Computed values

SevenNet-0 (machine-learned potential) run on alpha-SnO (remark: doubtful: it includes the strain energy of another functional's geometry) finished: E_f = -1.31 eV atom⁻¹ [experiment: formation enthalpy = -68.4 kcal/mol (single crystal, 298 K)]
PET-OMAD-S+D3(BJ) (machine-learned potential) run on ordered SnS0.5Se1.5 (P-1), neutral Se-site vacancy (V_Se) (site 3 of 3), vs. pure elements, 24 atoms/cell finished: E_form = 1.46 eV
DFT (PBEsol) run on ordered TiSi0.5Ge0.5 (C2/m) finished: average volume per atom = 14.9 Å3/atom
rev-vdW-DF2 run on ordered W0.5Mo0.5N (P6_3/mmc), Sn-on-Mo substitution (Sn_Mo), doped with 12.5% tin finished: density of electronic states g(E) within roughly 0.4 eV on either side of the Fermi level = 0.424 states/eV per atom
DFT (PBEsol) run on Pt2SSeTe2 (P3m1), atomically thin sheet, 1 monolayer (remark: doubtful) finished: EA = 4.78 eV
WC run on TaNb2N3 (P-6m2) finished: density of electronic states g(E) within roughly 0.4 eV on either side of the Fermi level = 0.108 states/eV per atom
PBEsol+D3(BJ) run on GaSe, Si-on-Ga substitution (Si_Ga) in a sheet, site fraction 1/18 (remark: doubtful) finished: total spin moment per cell = 0.287 μ_B, highest spin magnetic moment among all atomic sites = 0.029 μ_B
PET-OMat-S (machine-learned potential) run on ordered Cd0.75Hg0.25Te (Cm) finished: E_f = -0.38 eV atom⁻¹
PBE+D3(BJ) run on LaYC2I2 (Cm) finished: average volume per atom = 25.8 Å3/atom
DFT (PBE) run on KBi2 (Fd-3m), neutral O interstitial, 24-atom cell, Bi-rich (remark: doubtful: the k-mesh, or the interpolation on it, may be too coarse) finished: E_form = -1.23 eV
DFT (PBEsol) run on vacancy-ordered double perovskite Cs2SnCl6 finished: average volume per atom = 30.8 Å3/atom [experiment: volume = 30.78 Å³/atom (diffraction)]
DFT (PBE) run on ilmenite LiNbO3, Mg-on-Li substitution (Mg_Li), site fraction 1/8 (remark: doubtful: it includes the strain energy of another functional's geometry) finished: ΔE_sub = 0.22 eV